[r2SCAN+rVV10] zirconium tritelluride (ZrTe3) [P21/m, no. 11]: volume per atom = 29.6 Å³ per atom [experiment: volume = 28.95 Å³/atom (293 K, diffraction)]
[r2SCAN] As4 La3 Th1 [Cmmm, no. 65]: volume per atom = 29.0 Å³ per atom
[r2SCAN] C3 Hf5 V1 [C2/m, no. 12]: volume per atom = 15.5 Å³ per atom
[r2SCAN] ordered CdTe0.5Se0.25S0.25 [I-42m, no. 121]: volume per atom = 30.9 Å³ per atom
[r2SCAN+rVV10] In7GaP8 [F-43m]: volume per atom = 24.8 Å³ per atom
[r2SCAN] Ni5 P2 Sr1 [Immm, no. 71]: volume per atom = 13.6 Å³ per atom
[r2SCAN] Cu2SiS3 [Cmc21]: volume per atom = 17.4 Å³ per atom
[r2SCAN] Ba1 Nb2 O6 Ti2 [P4/mmm, no. 123]: volume per atom = 12.6 Å³ per atom